Calculations on Sc5GaN6 (space group P4/mmm) (+2% biaxial strain in the (001) plane) with MACE-MPA-0+D3(BJ) (machine-learned potential) yield an energy relative to the unstrained cell of 10.53 meV/atom and a mean in-plane stress, positive in tension of 7.298 GPa.
Calculations on CdPTe₃ (space group C2/m) (ε_biax = +2.4% in the (001) plane) with PBE+D3(BJ) yield a mean electron mass of 0.35 m_e.
With PET-MAD-S 1.6 (machine-learned potential), we obtain for Ag₅NiSn₂ (space group Pmm2) (under 3 GPa pressure) a volume of 17.3 Å³/atom.
With r²SCAN, we obtain for SrFeGaO₄ (space group Pnma) a largest spin moment on one atom of 4.110 μB.
Calculations on Sn₃PtTe₈ (space group C2/m) with LDA yield a density of states within about 0.4 eV of the Fermi level of 0.481 states/eV per atom.
With PBE, we obtain for K₂VNbO₆ (space group Fm-3m) a calculated band gap of 0.57 eV.
With HSE06, we obtain for Li₃TaO₄ (space group Pmn2₁) a calculated smallest direct gap of 7.239 eV. As measured, Li3TaO4 (alloy, Fm-3m) has a smallest direct gap of 4.95 eV (diffuse reflectance).
Calculations on Ga₆Al₂NAs₇ (space group P3m1) with GFN1-xTB (tight binding) (remark: without LO-TO splitting) yield a top optical phonon of 558 cm-1.
Calculations on Nb2TiVO8 (space group Pmmm) (+1.5% biaxial strain in the (001) plane) with PBEsol yield a volume of 11.2 Å³/atom.
With r²SCAN, we obtain for Cu₂GeO₄ (space group I-42m) a density of 5.386 g/cm³, a mean distance to the nearest neighbour of 1.824 Å, a lattice constant a of 5.236 Å, a lattice constant c of 5.931 Å and a mean distance from the Ge site to its 4 nearest neighbours of 1.774 Å.
With GFN1-xTB (tight binding), we obtain for AlGaP₂ (space group P-4m2) (ε = -2.25% along [110], all other strain components zero) an energy relative to the unstrained cell of 3.597 meV/atom and a uniaxial stress, positive in tension of -2.348 GPa.
Calculations on Hf₂Ti₂AlN₅ (space group Imm2) with PBEsol yield a density of states within about 0.2 eV of the Fermi level of 0.301 states/eV per atom.
With MEAM (force field), we obtain for MnFeCo₆ (space group P4/mmm) (remark: without LO-TO splitting) a top optical phonon of 274 cm-1.
With HSE06, we obtain for Mg₂AsF (space group R-3m) (under 10 GPa pressure) a calculated smallest direct gap of 2.574 eV.
Calculations on CdHgSe₂ (space group R3m) with PET-OMat-S (machine-learned potential) yield a volume of 30.4 Å³/atom.
With PET-OMat-S (machine-learned potential), we obtain for HgCd₂SeTe₂ (space group I-4m2) a shear modulus (Hill average) of 14.26 GPa, a Young's modulus (Hill average) of 37.91 GPa, an elastic constant C11 of 60.83 GPa, an elastic constant C12 of 19.70 GPa, an elastic constant C13 of 31.44 GPa and an elastic constant C33 of 45.68 GPa.
Calculations on HgSnS₂ (space group R3m) with r²SCAN (remark: doubtful: it includes the strain energy of another functional's geometry) yield an energy of formation of -0.18 eV/atom.
With optB88-vdW, we obtain for HfMoO₅ (space group I4mm) an energy of formation of -2.66 eV/atom.
Calculations on FeCoNi (space group I4mm) with PBEsol yield a net moment of 1.60 μB/atom. Experimentally, Fe0.333Co0.333Ni0.333 (alloy, Fm-3m) has a saturation moment per atom of 1.702 μB (5 K, SQUID magnetometry).
With PBE, we obtain for SnGe (space group P6₃mc) (+0.8% uniaxial deformation along [11-20]) a mean transverse strain of -0.172 %.
Calculations on TaNO (space group C2/m) with PBE (remark: doubtful) yield a hole mass (harmonic mean over directions) of 1.146 m_e.
Calculations on La₇Ni₃ (space group P6₃mc) (ε_biax = -1% in the (10-10) plane) with r²SCAN yield a calculated band gap of 0.00 eV. As measured, unstrained La7Ni3 (P63mc) has a band gap of 0 eV (a metal, no gap).
With LDA, we obtain for BaPbZr₂O₆ (space group P4/mmm) (-1.5% uniaxial deformation along [110]) a mean electron mass of 0.47 m_e.
With r2SCAN+rVV10, we obtain for Bi₅Sb₃ (space group R3m) (under 3 GPa pressure) a volume of 31.7 Å³/atom.